Computed values

Compound & Symmetry & Case & Theory & Remark & Result & experiment \\
\hline
ZrO$_{2}$ & P4$_{2}$/nmc, #137 & - & LAK & - & average volume per atom 11.7 Å³/atom & volume = 11.13 Å³/atom (diffraction) \\
wurtzite GaAs & P6$_{3}$mc, #186 & - & PBEsol0 & - & calculated minimum direct band gap 1.968 eV & GaAs (F-43m): band gap = 1.43 eV (bulk) \\
CdZnS$_{2}$ & Ima2, #46 & - & GGA-PBE & - & electron band mass 0.14 m_e & - \\
ScTi$_{3}$N$_{4}$ & Pm$\bar{3}$m, #221 & +2% biaxial strain in the (001) plane & GFN1-xTB (tight binding) & - & average volume per atom 9.5 Å³/atom & - \\
AlBiO$_{3}$ & R$\bar{3}$, #148 & +1.2% biaxial strain in the (0001) plane & r²SCAN+D4 & without LO-TO splitting & highest-frequency Γ mode without LO–TO splitting 731 1/cm & - \\
Cs$_{2}$O & R$\bar{3}$m, #166 & +4.5% shear strain between [0001] and [1-100] & PBE+D3 & - & E(ε) − E(0) 0.519 meV per atom; tangential stress 0.108 GPa & - \\
GaAl$_{2}$PAs$_{2}$ & Imm2, #44 & - & PBE+D3(BJ) & - & average volume per atom 22.1 Å³/atom & - \\
As$_{2}$Se$_{3}$ & - & free-standing 2D crystal & revPBE+D3 & - & ionization potential 5.20 eV & - \\
Nb$_{3}$Zn & Pmm2, #25 & - & GGA-PBEsol & without LO-TO splitting & highest-frequency Γ mode without LO–TO splitting 214 1/cm & - \\
SnSi$_{2}$ & I4/mmm, #139 & - & LAK & - & electronic DOS in a window of about ±0.2 eV centered on the Fermi energy 0.437 states/eV per atom; average v$_{F}$ 12.75 10⁵ m/s & - \\
HfTi$_{2}$N$_{3}$ & P$\bar{3}$m1, #164 & +1.6% biaxial strain in the (11-20) plane & GGA-PBEsol & - & lattice strain perpendicular to the (11$\bar{2}$0) planes -0.981 % & - \\
ScInO$_{3}$ & R32, #155 & +3% biaxial strain in the (0001) plane, other dimensions held & GGA-PBE & - & electron band mass 0.31 m_e & - \\